Q: What does MACE-MPA-0 (machine-learned potential) give for zinc-blende HgSe in F-43m?
A: The volume per atom is 31.1 A^3/atom.
When it is measured, the volume is 28.15 Å³/atom (diffraction).

Q: What does PBEsol give for Zr2GeSiO8 in I-4, #82?
A: The density is 5.654 g cm⁻³, the mean distance to the closest neighbouring atom is 1.786 Å, the unit cell dimension a is 4.797 Å, the c is 10.49 Å and the average Zr-site bond length (8 nearest neighbors) is 2.197 Å.

Q: What does PBE+D4 give for AlIn2P2As in P3m1, #156?
A: The S-wave velocity of the polycrystalline material is 2.779 km s⁻¹ and the Debye characteristic temperature from elastic data is 316.4 K.

Task: estimate the PBEsol result for alpha-LiAlO2 in R-3m (-0.5% biaxial strain in the (0001) plane).
Answer: min. optical phonon freq. at Γ (imag. as negative) 261.2 cm^-1 and mean high-frequency relative permittivity 3.105

Q: What does SCAN give for SnGeS2 in Cmc21, #36?
A: The conduction-band effective mass is 0.29 m0.

Task: estimate the PBEsol+D3 result for Mg3H4O5 in P-3m1, #164.
Answer: conduction-band effective mass 0.42 m0

Task: estimate the PBEsol result for an ultrathin sheet of GeSe (germanium(II) selenide) (isotropic in-plane strain of +2%).
Answer: mean distance to the closest neighbouring atom 2.498 Å, out-of-plane distance between the outermost atoms 2.602 Å, minimum distance from Ge to its nearest neighbors 2.498 Å and d_max from Ge to its first coordination shell 2.679 Å

Q: What does optB88-vdW give for TaMo3S6Se2 in Pm (-1% biaxial strain in the (001) plane) (remark: doubtful)?
A: The D(E) averaged from about 0.4 eV below to about 0.4 eV above E_F is 0.258 states/eV per atom.

Task: estimate the r²SCAN result for Sn4C3Ge in P3m1, #156 ((11-20) in-plane biaxial strain of -0.75%).
Answer: D(E) averaged from about 0.2 eV below to about 0.2 eV above E_F 0.224 states/eV per atom

Q: What does GFN1-xTB (tight binding) give for InGaP2 in P3m1 (+1.6% biaxial strain in the (0001) plane, other dimensions held)?
A: The min. optical phonon freq. at Γ (imag. as negative) is 57.23 cm^-1.

Q: What does PBEsol give for ZnCdMg2O4 in Cm, #8?
A: The conduction-band effective mass is 0.21 m0.

Task: estimate the PBEsol result for GaInCu2O4 in P-3m1, #164 (+2.4% [1-100] uniaxial strain).
Answer: mean strain normal to the load axis -0.614 %

Q: What does MACE-MPA-0 (machine-learned potential) give for ZnSbBiO in P4/nmm, #129 (under 3 GPa) (remark: doubtful: it relaxed to a cell whose proportions differ from the given one's by over 8%)?
A: The volume per atom is 20.3 A^3/atom.

Q: What does r²SCAN give for AlGaZn3O6 in R3m, #160?
A: The conduction-band effective mass is 0.26 m0.

Task: estimate the r²SCAN+rVV10 result for Zr4SSeTe6 in Pm (remark: doubtful: it includes the strain energy of another functional's geometry).
Answer: formation energy -1.09 eV/atom

Task: estimate the PBE result for Ga4ZnMgO8 in F-43m, #216.
Answer: calculated direct gap E_g,dir 2.754 eV
Measurements on Zn0.5Mg0.5Ga2O4 (alloy, spinel, Fd-3m) find a band gap of 4.75 eV (single crystal).